Computed values

When Mg2SiO4 [P-3m1] is calculated with TPSS (remark: doubtful: it includes the strain energy of another functional's geometry), the ΔE_f is -2.86 eV/atom. Experiment gives Mg2SiO4 (Pnma) a formation enthalpy of -520.02 kcal/mol (298.15 K).
When Li2ClF [P4/mmm] is calculated with PET-MAD-S 1.6 (machine-learned potential), the ΔE_f is -2.45 eV/atom.
When IrRuNiAl3 [P3m1] is calculated with MACE-MPA-0 (machine-learned potential), the ΔE_f is -0.77 eV/atom.
When Ta3Hf2C5 [C2/m] is calculated with DFT-PBE, the ΔE_f is -0.82 eV/atom.
When Hf2TiVO8 (hafnium titanium vanadium oxide) [C2/m] is calculated with DFT-PBEsol, the ΔE_f is -3.15 eV/atom.
When Li2TiMoO4 (lithium titanium molybdenum oxide) [P-6m2] is calculated with DFT-PBEsol, the ΔE_f is -2.30 eV/atom.
When Cd7ZnSe8 [P3m1] is calculated with PET-OMat-S (machine-learned potential), the ΔE_f is -0.62 eV/atom.
We ran RPBE on ScCo6Ge6 [P6/mmm] (remark: doubtful: it includes the strain energy of another functional's geometry) and found that its ΔE_f is -0.28 eV/atom.
We ran rev-vdW-DF2 on Pb3HgTe4 (lead mercury telluride) [R3m] and found that its ΔE_f is -0.11 eV/atom.
We ran DFT-PBE on BaMgFeH6 (barium magnesium iron hydride) [F-43m] and found that its ΔE_f is -0.24 eV/atom.
When Hg4Se3Te [Cm] is calculated with PET-MAD-S 1.6 (machine-learned potential), the ΔE_f is -0.24 eV/atom.
When the Ru-Co-Ni compound RuCoNi [Cm] is calculated with DFT-PBEsol, the ΔE_f is 0.15 eV/atom.
We ran DFT-PBE on the Fe-Al-Sn compound Fe3Al4Sn6 [P63/mmc] and found that its ΔE_f is 0.10 eV/atom.
When WSSe [P-3m1] is calculated with DFT (LDA) (remark: doubtful: it includes the strain energy of another functional's geometry), the ΔE_f is -0.80 eV/atom.
When AlNbO4 (aluminum niobium oxide) [P-4m2] is calculated with DFT-PBEsol, the ΔE_f is -2.71 eV/atom.
When TiReS3Te [P3m1] is calculated with MACE-MPA-0 (machine-learned potential) (remark: doubtful: it includes the strain energy of another functional's geometry), the ΔE_f is -0.54 eV/atom.
We ran DFT-PBE on L12 GaFe3 [Pm-3m] and found that its ΔE_f is -0.13 eV/atom.
We ran SevenNet-l3i5 (machine-learned potential) on KLaNb2Se6 (potassium lanthanum niobium selenide) [P4/mmm] and found that its ΔE_f is -0.97 eV/atom.
When PbMgSeTe [R3m] is calculated with r2SCAN+rVV10+SOC, the ΔE_f is -0.73 eV/atom.
We ran rev-vdW-DF2 on PbCdSnTe4 (lead cadmium tin telluride) [R3m] and found that its ΔE_f is -0.30 eV/atom.
When Li2BiNbO6 [R-3] is calculated with revTPSS (remark: doubtful: it includes the strain energy of another functional's geometry), the ΔE_f is -1.78 eV/atom.
We ran MACE-MPA-0 (machine-learned potential) on MgO (magnesium oxide) [Fm-3m] and found that its ΔE_f is -2.83 eV/atom. Measurements on it find a formation enthalpy of -600 kJ/mol (powder, tabulated experimental enthalpy).
When Co2NiAs2Cl2 [Cm] is calculated with DFT-PBEsol, the ΔE_f is -0.18 eV/atom.
When Sn2Ge2SSe3 [R-3m] is calculated with PET-MAD-S 1.6 (machine-learned potential), the ΔE_f is -0.26 eV/atom.